First-principles data

Task: estimate the PET-MAD-S 1.6 (machine-learned potential) result for wurtzite indium nitride.
Answer: bulk elastic modulus 139 GPa
In experiments on it, the bulk modulus is 139 GPa (wurtzite, from measured elastic constants).

Q: What does GGA-PBE give for rhombohedral YIn$_{2}$GaO$_{6}$ [R3] (on the lattice of BiIn2GaO6)?
A: The bulk elastic modulus is 126 GPa.

Q: What does MACE-MPA-0 (machine-learned potential) give for rhombohedral GaAl$_{4}$As$_{4}$P [R3m]?
A: The bulk elastic modulus is 84 GPa.

Task: estimate the PET-OMat-S (machine-learned potential) result for rhombohedral Sc$_{5}$N$_{3}$P$_{2}$ [R$\bar{3}$m].
Answer: bulk elastic modulus 147 GPa

Task: estimate the MACE-MPA-0 (machine-learned potential) result for tetragonal SrBaNb$_{2}$O$_{6}$ [P4/mmm].
Answer: bulk elastic modulus 163 GPa

Q: What does GGA-PBE give for tetragonal NaLaZr$_{2}$O$_{6}$ [P4/mmm] (at 12 GPa)?
A: The bulk elastic modulus is 206 GPa.

Task: estimate the PET-MAD-S 1.6+D3(BJ) (machine-learned potential) result for trigonal ordered Ga$_{0.5}$Al$_{0.5}$N [P3m1].
Answer: bulk elastic modulus 198 GPa

Q: What does PET-OMat-S (machine-learned potential) give for rhombohedral ordered AlP$_{0.2}$Sb$_{0.8}$ [R3m]?
A: The bulk elastic modulus is 53 GPa.

Task: estimate the SevenNet-0 (machine-learned potential) result for monoclinic In$_{5}$AlP$_{6}$ [Pm].
Answer: bulk elastic modulus 59 GPa

Q: What does GGA-PBEsol give for orthorhombic InGa$_{2}$Sb$_{2}$As [Imm2]?
A: The bulk elastic modulus is 53 GPa.

Task: estimate the PET-MAD-S 1.6+D3(BJ) (machine-learned potential) result for LiInF4 [R-3m].
Answer: bulk elastic modulus 73 GPa

Task: estimate the PET-MAD-S 1.6 (machine-learned potential) result for rhombohedral Pb$_{2}$NCl [R$\bar{3}$m].
Answer: bulk elastic modulus 59 GPa

Task: estimate the MACE-MPA-0+D3(BJ) (machine-learned potential) result for tetragonal ordered NaCl$_{0.75}$Br$_{0.25}$ [I4/mmm].
Answer: bulk elastic modulus 24 GPa

Q: What does r2SCAN+rVV10 give for rock-salt chromium nitride (remark: not the ground state; doubtful)?
A: The bulk elastic modulus is 258 GPa.
In experiments on it, the bulk modulus is 257 GPa (powder, 300 K, synchrotron X-ray diffraction in a large-volume press).

Task: estimate the PET-MAD-S 1.6 (machine-learned potential) result for trigonal NbSiC$_{2}$ [P3m1].
Answer: bulk elastic modulus 198 GPa

Q: What does PET-MAD-S 1.6 (machine-learned potential) give for cubic La$_{4}$SbBi$_{3}$ [Pm$\bar{3}$m]?
A: The bulk elastic modulus is 40 GPa.